Calculated properties

- ZrCa2O4 (space group Pbam): HISS calculated bandgap 6.35 eV
- MnCa2I6 (space group P-31m), two-dimensional crystal, number of layers: 1: BLYP+SOC calculated bandgap 1.70 eV
- Ca2CdSbBi (space group Cmc21), (100) surface, 4.7 Å film: HSE06 calculated bandgap 1.14 eV
- CuAgYLa (space group P4mm), (110) slab, 10.0 Å thick: r²SCAN+SOC calculated bandgap 0.00 eV
- Pb2Sn2S3Se (space group P4mm), (110) surface, 14.7 Å film: HSE06 calculated bandgap 0.87 eV
- AlMn2Mo, (110)-cut slab, ~8 Å thick, outermost Al replaced by Sn: PBEsol calculated bandgap 0.00 eV
- Ca8Bi3AsO2 (space group Amm2): r2SCAN calculated bandgap 1.35 eV
- ordered AgTe0.5S1.5 (space group Cc): HSE06 calculated bandgap 2.46 eV
- delafossite CuGaO2 (space group R-3m), (10-10) surface, 5.1 Å film: PBEsol calculated bandgap 0.00 eV [observed: bulk CuGaO2 (R-3m): band gap = 2.55 eV (powder, optical absorption)]
- VAgSrTe3 (space group P21/m): HSE06 (remark: doubtful) calculated bandgap 0.34 eV
- SnCs2Cl3Br (space group I4mm): HISS+SOC calculated bandgap 2.19 eV
- rhombohedral perovskite CrLaO3: HSE06 (remark: not the ground state) calculated bandgap 3.61 eV [observed: CrLaO3 (Pnma): band gap = 3.21 eV (powder)]
- AlMgCa (space group P-62m), (10-10) slab, 13.5 Å thick: r2SCAN calculated bandgap 0.00 eV
- Sn5Ag (space group Cmmm): PBEsol (remark: doubtful: it relaxed to a cell whose proportions differ from the given one's by over 8%) calculated bandgap 0.00 eV
- Ni2RhNb (space group Pmmn), (001) slab, 13.8 Å thick: HSE06 calculated bandgap 0.00 eV
- Sc3AsTe (space group P21/m), (010) slab, 5.9 Å thick: HSE06 calculated bandgap 0.00 eV
- Ta8Pt (space group I4/mmm), (100) surface, 19.2 Å film: HSE06 calculated bandgap 0.00 eV
- ordered Zn0.2Cd0.2Hg0.6S0.2Te0.8 (space group Cm): PBEsol calculated bandgap 0.00 eV
- NiVBaP2 (space group I-4m2): SOGGA calculated bandgap 0.00 eV
- ZnInScSe3 (space group P21/m): TASK calculated bandgap 1.73 eV
- CaRu2C2 (space group I4/mmm), (100) surface, 5.7 Å film: HISS+SOC calculated bandgap 0.00 eV
- HfGe, (001)-cut slab, approximately 10 Å thick: PBEsol calculated bandgap 0.00 eV
- Rb2TeAt6 (space group I4/m), (101) surface, 6.7 Å film: HSEsol calculated bandgap 2.06 eV
- Ga2Pd4LaCa, (11-20)-cut slab, ~9 Å thick, outermost Ca replaced by Ba: r2SCAN calculated bandgap 0.00 eV